We ran r2SCAN+rVV10 on TiVO3 (R3c) (remark: not the ground state) and found that its volume per atom is 10 Å³ per atom.

We ran PET-MAD-S 1.6 (machine-learned potential) on Ag2 Ba2 F2 Se1 Te1 (No. 99) (-1.5% biaxial strain in the (100) plane) and found that its strain energy per atom is 3.071 meV atom⁻¹ and its half-trace of the in-plane stress tensor (compression negative) is -1.394 GPa.

Experimentally, unstrained BiVO4 (Pbcn) has a volume of 13.46 Å³/atom (diffraction). We ran r2SCAN+D3(BJ) on tetragonal scheelite BiVO4 (I41/a) (+1% uniaxial strain along [001]) and found that its volume per atom is 13 Å³ per atom.

We ran PBEsol on Sc2InGaO6 (P-3m1) (at 1.5 GPa) (remark: without LO-TO splitting) and found that its maximum zone-center phonon frequency (no LO-TO splitting) is 660 cm⁻¹.

When Bi1 La1 Na2 S1 Se3 (No. 6) is calculated with PBEsol, the low-frequency dielectric constant is 31.

When Al1 Hf1 N2 Y1 (No. 12) is calculated with rVV10, the formation energy from the elements is -1.2 eV per atom.

When Y2PbSnO6 (R-3) is calculated with PBEsol (remark: doubtful), the c-axis component of the lattice thermal conductivity tensor at 300 K is 3.253 W/(m·K).

When Cd2 Mg1 Se1 Te2 (No. 156) is calculated with MS-PBEl, the volume per atom is 33 Å³ per atom.

We ran r2SCAN on Al2 Au1 Ba1 Ge1 (No. 107) and found that its theoretical energy band gap is 0.0 eV.

We ran PBEsol on Mg1 Se1 Te4 Zn4 (No. 160) and found that its formation energy from the elements is -0.5 eV per atom.

We ran r2SCAN on cubic SrNiO3 and found that its unit-cell edge length a is 3.796 angstrom, its D_calc is 5.897 g/cm^3, its mean nearest-neighbour distance is 2.055 angstrom and its average distance from Sr to its 12 nearest neighbors is 2.685 angstrom.

When Au1 Sr2 Zn1 (No. 160) is calculated with PBEsol, the D(E) averaged from about 0.2 eV below to about 0.2 eV above E_F is 0.724 states/eV per atom and the Fermi velocity averaged over the Fermi surface is 4.872 10⁵ m/s.

When CaNiC2 (Amm2) is calculated with PBEsol, the formation energy from the elements is -0.2 eV per atom.

When Ge4 P4 Ru1 (No. 1) (-3% biaxial strain in the (001) plane) is calculated with PET-MAD-S 1.6 (machine-learned potential), the lowest zone-centre optic mode frequency (negative when imaginary) is 131.8 cm⁻¹.

When Ba1 Ca2 F6 Sr3 (No. 12) is calculated with r2SCAN, the D(E) averaged from about 0.4 eV below to about 0.4 eV above E_F is 0.427 states/eV per atom, the maximum zone-centre vibrational frequency of the computational cell is 317.7 cm⁻¹ and the ΔH_mix relative to BaSrF2 (R-3m) and CaSrF2 (R-3m) is 14.30 meV atom⁻¹.

We ran PBEsol on O1 Se5 Zn6 (No. 157) and found that its directional harmonic mean hole mass ⟨1/m_h*⟩⁻¹ is 0.234 mₑ, its arithmetic mean of the Voigt and Reuss shear moduli is 29.59 GPa, its aggregate Young's modulus Y (VRH) is 78.21 GPa, its maximum zone-centre vibrational frequency of the computational cell is 432.4 cm⁻¹, its ΔH_mix relative to ZnO (P63mc) and ZnSe (P63mc) is 47.26 meV atom⁻¹ and its Poisson's ratio from the Hill-averaged bulk and shear moduli is 0.322.